DFT results

orthorhombic LaAl [Cmcm, orthorhombic] by vdW-DF-cx -> mean atomic volume 25.7 Å³/atom
orthorhombic BaSn2S5 [Pccn, orthorhombic] by rVV10 -> calculated bandgap energy 1.25 eV; vs lab value: BaSn2S5 (orthorhombic): band gap = 2.35 eV (single crystal, approximate value)
Ba2EuSbO6 [Fm-3m], on the r2SCAN+D3 structure by hybrid DFT (HSE06) (remark: on the structure from r²SCAN+D3, of the electrons alone, at long wavelengths) -> n 1.97, n_max − n_min 0.000
orthorhombic Cs2ZnGe3Se8 [P212121, orthorhombic] by PBE+D3 -> mean atomic volume 29.7 Å³/atom; vs lab value: volume = 30.14 Å³/atom (293 K, diffraction)
orthorhombic CsSc(SeO3)2 [Pnma, orthorhombic] by DFT-PBEsol -> a-axis lattice constant 17.653 Å, lattice constant b 5.619 Å, cell length c 6.953 Å; vs lab value: a = 17.48, b = 5.604, c = 6.992 Å (298 K, diffraction, on the paper's own axes)
beta-cobalt aluminide by vdW-DF3-opt2 -> a-axis lattice constant 2.834 Å; vs lab value: a = 2.854 Å (β)
orthorhombic beryllium silicon nitride by DFT-PBEsol -> c33 515 GPa, c44 154 GPa, c66 180 GPa
jadarite (NaLiHSiB3O8) by BLYP -> enthalpy of formation -2.43 eV per atom